* Sn2ZrTiO6 [P4/mmm, tetragonal]: GGA-PBEsol calculated smallest direct gap 1.122 eV
* GaAlO3 [Cm, monoclinic], (100) plane strained biaxially by -0.75%: GGA-PBE calculated smallest direct gap 3.405 eV; vs measured: GaAlO3 (alloy, R-3c): band gap 6.45 eV (film, XPS energy-loss onset)
* GaAlSe3 [Cm, monoclinic]: r²SCAN (remark: doubtful: it includes the strain energy of another functional's geometry) formation energy -0.74 eV per atom
* TaWO4 [Cmmm, orthorhombic]: WC density of states within about 0.2 eV of the Fermi level 0.446 states/eV per atom
* Mg2CrO4 [I4/mmm, tetragonal]: GGA-PBE density 3.700 g/cm³, mean distance to the nearest neighbour 1.886 Å, lattice constant a 3.676 Å, lattice constant c 10.94 Å, mean distance from the Mg site to its first shell of neighbours 1.931 Å
* A15 V3Sb: MS2 density of states within about 0.2 eV of the Fermi level 0.483 states/eV per atom
* ordered SrGa1.5Al2.5 [P2, monoclinic], pressurized to 1 GPa: r²SCAN density of states within about 0.2 eV of the Fermi level 0.209 states/eV per atom
* Ba5In4S7Te4 [Imm2, orthorhombic], (001) plane strained biaxially by +1%: GGA-PBEsol calculated smallest direct gap 1.090 eV; vs measured: unstrained Ba5In4S7Te4 (Imm2): band gap 2.13 eV (optical absorption edge)
* BaSrZr2O6 [P4/mmm, tetragonal], pressurized to 4 GPa: PBE0@PBE calculated smallest direct gap 6.128 eV
* ScGaSi2O7 [C2, monoclinic]: GGA-PBEsol lattice constant a 6.330 Å, lattice constant b 8.307 Å, lattice constant c 4.655 Å, density 3.924 g/cm³, mean distance to the nearest neighbour 1.706 Å, β of the conventional cell 102.0 °
* NiPdSi2 [P21], +3% biaxial strain in the (100) plane: GGA-PBEsol volume 12.9 Å³ per atom
* Ta5VN6 [P-6, hexagonal]: PET-MAD-S 1.6 (machine-learned potential) volume 11.1 Å³ per atom
* Hf2S3O [P21], -2.4% biaxial strain in the (100) plane, other dimensions held: GGA-PBE mean in-plane stress, positive in tension -5.684 GPa
* MgHgZnTe3 [P3m1, trigonal]: GW (G0W0@PBE) calculated band gap 0.84 eV
* ScSnSbSe4, sheet: GGA-PBEsol mean in-plane Young's modulus of the sheet 86.68 N/m
* InSe, sheet: r²SCAN calculated smallest direct gap 2.050 eV
* body-centered cubic As: LDA elastic constant C44 36.48 GPa, Poisson's ratio (Hill average) 0.348, longitudinal speed of sound in a polycrystal 4.514 km/s, transverse speed of sound in a polycrystal 2.178 km/s, elastic Debye temperature 278.9 K; vs measured: As (R-3m): Debye temperature 282 K (compiled low-temperature limit)
* Mn2AlB2 MAB phase [Cmmm, orthorhombic], -2.4% axial strain in the [100] direction: PET-OMat-S (machine-learned potential) volume 8.9 Å³ per atom; vs measured: unstrained Mn2AlB2 (Cmmm): volume 9.35 Å³/atom (diffraction)
* L12 Ni3Si, using the Ni3Ge cell parameters: r²SCAN largest spin moment on one atom 0.053 μB, Poisson's ratio (Hill average) 0.269, longitudinal speed of sound in a polycrystal 6.304 km/s, transverse speed of sound in a polycrystal 3.542 km/s, elastic Debye temperature 526.8 K
* ScTaO4 [P21/c]: SevenNet-0 (machine-learned potential) bulk modulus 166 GPa
* InScO3 [P63/mmc, hexagonal], (0001) plane strained biaxially by -0.75%: GGA-PBEsol lattice constant a 3.397 Å, lattice constant c 12.57 Å, density 5.492 g/cm³, mean distance to the nearest neighbour 2.072 Å, shortest distance from Sc to its first shell of neighbours 1.961 Å, longest distance from Sc to its first shell of neighbours 2.109 Å
* ordered Sc0.8Ga0.2N [R-3m, rhombohedral]: GGA-PBEsol formation energy -1.69 eV per atom
* NaCoF4 [Cmmm, orthorhombic], (001) plane strained biaxially by -1.5%: HSEsol calculated band gap 3.98 eV
* TaSbO5 [I4mm]: LAK (remark: doubtful: it includes the strain energy of another functional's geometry) formation energy -2.21 eV per atom